{"compound": "GdSc4", "space_group": "I4/mmm", "method": "DFT (r2SCAN)", "net magnetic moment [μB/atom]": 0.00}
{"compound": "ZrMnCoGe", "space_group": "F-43m", "system": "on the lattice of TiMnCoGe", "method": "DFT (LDA)", "net magnetic moment [μB/atom]": 0.00}
{"compound": "D019 Fe3Sn", "space_group": "P63/mmc", "method": "HSE12", "net magnetic moment [μB/atom]": 2.24, "measured": "saturation moment per atom 1.7 μB (single crystal, 2 K, SQUID magnetometry)"}
{"compound": "Cd3Mn3Se4Te2", "space_group": "P3m1", "system": "on the lattice of Mg3Mn3Se4Te2", "method": "DFT-PBEsol", "net magnetic moment [μB/atom]": 1.23}
{"compound": "RbMoF6", "space_group": "R-3", "method": "r²SCAN+SOC", "net magnetic moment [μB/atom]": 0.12}
{"compound": "FeC2N2S2", "space_group": "C2/m", "method": "rVV10", "remark": "not the ground state", "net magnetic moment [μB/atom]": 0.57}
{"compound": "FeN2", "space_group": "Pnnm", "method": "DFT (LDA)", "net magnetic moment [μB/atom]": 0.02}
{"compound": "Cd2MnI5Cl", "space_group": "Cm", "system": "+3% uniaxial strain along [100]", "method": "DSH", "net magnetic moment [μB/atom]": 0.56}
{"compound": "Mn3InC", "space_group": "Pm-3m", "method": "hybrid DFT (HSE06)", "net magnetic moment [μB/atom]": 2.37}
{"compound": "CrB-type MnB", "method": "vdW-DF-cx", "net magnetic moment [μB/atom]": 0.84, "measured": "saturation moment per atom 0.77 μB (10 K, vibrating-sample magnetometry)"}
{"compound": "MnPt5", "space_group": "Cmmm", "system": "+2% biaxial strain in the (010) plane, other dimensions held", "method": "r²SCAN+rVV10", "net magnetic moment [μB/atom]": 0.88}
{"compound": "ordered VS1.25Te0.75", "space_group": "P3m1", "method": "DFT (LDA)", "net magnetic moment [μB/atom]": 0.30}